Computed values

Q: What does r2SCAN+rVV10 give for Mg4Ni4GeSb3 [P-43m]?
A: The V/N is 17.6 Å3/atom.

Task: estimate the revTPSS result for Al₄Mg₂Ca₃Si₄P₂ [C2/m].
Answer: V/N 21.2 Å3/atom

Q: What does r2SCAN+rVV10 give for BiSbSe₃ [P2/m]?
A: The V/N is 28.2 Å3/atom.

Task: estimate the r2SCAN result for W₂KN₄ [Pmm2].
Answer: V/N 14.9 Å3/atom

Q: What does r2SCAN give for wurtzite BeO [P6₃mc]?
A: The V/N is 6.8 Å3/atom.
As measured, it has a volume of 6.90 Å³/atom (diffraction).

Task: estimate the r2SCAN result for Tb₇P₂S₆ [Fm-3m].
Answer: V/N 23.2 Å3/atom

Q: What does r2SCAN give for LiNaGeP₂ [P2/m]?
A: The V/N is 19.7 Å3/atom.

Task: estimate the r2SCAN+rVV10 result for SbTe2 [P21/c].
Answer: V/N 34.0 Å3/atom

Task: estimate the r2SCAN result for Cs2Na3InO4 [P21/c].
Answer: V/N 18.7 Å3/atom

Q: What does r2SCAN give for Li₅AgP₂O₈ [Pm]?
A: The V/N is 10.4 Å3/atom.

Q: What does r2SCAN give for Ti3Nb4WC8 [I4/mmm]?
A: The V/N is 10.7 Å3/atom.

Task: estimate the r2SCAN result for AuBaSbTe₃ [P2₁/c].
Answer: V/N 33.3 Å3/atom

Task: estimate the r2SCAN+rVV10 result for PbCaSe₂ [P4/mmm].
Answer: V/N 27.6 Å3/atom

Q: What does r2SCAN+U give for ScPt₂FeO₆ [Cccm]?
A: The V/N is 11.3 Å3/atom.

Q: What does r2SCAN give for Zn₂GeS₄ [I-42m]?
A: The V/N is 21.2 Å3/atom.

Q: What does r2SCAN give for kyawthuite (BiSbO₄)?
A: The V/N is 13.1 Å3/atom.
When it is measured, the volume is 12.86 Å³/atom (293 K, diffraction).